Calculated properties

## Nb2C (space group P-3m1)
PBE results
atomic volume: 14.1 Å³ per atom

## Ga3In4As3Sb4 (space group Cm), at 3 GPa
r2SCAN results
atomic volume: 28.0 Å³ per atom

## Mo2S3Te (space group P3m1), +1.5% uniaxial strain along [0001]
PET-OMat-S+D3(BJ) (machine-learned potential) results
atomic volume: 19.2 Å³ per atom

## ReTaB (space group Fmmm)
PBE results
atomic volume: 12.6 Å³ per atom

## Pt2Si (space group P-62m), +1.2% uniaxial strain along [0001]
PBE results
atomic volume: 14.9 Å³ per atom
lab value: unstrained Pt2Si (I4/mmm): volume = 15.49 Å³/atom (diffraction)

## FeCo (space group Fd-3m)
PBE results
atomic volume: 11.4 Å³ per atom
lab value: FeCo (Pm-3m): volume = 11.66 Å³/atom (diffraction)

## FeCrCl4 (space group Cm)
rev-vdW-DF2 results
atomic volume: 21.0 Å³ per atom

## Nb2ZrCN2 (space group I4/mmm), -1.5% biaxial strain in the (110) plane
PBEsol results
atomic volume: 10.9 Å³ per atom

## K4SbTaO6 (space group P3)
PBE results
atomic volume: 17.9 Å³ per atom

## ZnInSiN3 (space group Cc), +1.2% biaxial strain in the (001) plane
MACE-MPA-0 (machine-learned potential) results
atomic volume: 12.3 Å³ per atom

## ScInO3 (space group R32), -1.5% biaxial strain in the (0001) plane
PBEsol results
atomic volume: 12.0 Å³ per atom

## CdZnO2 (space group R3m)
PBEsol results
atomic volume: 13.8 Å³ per atom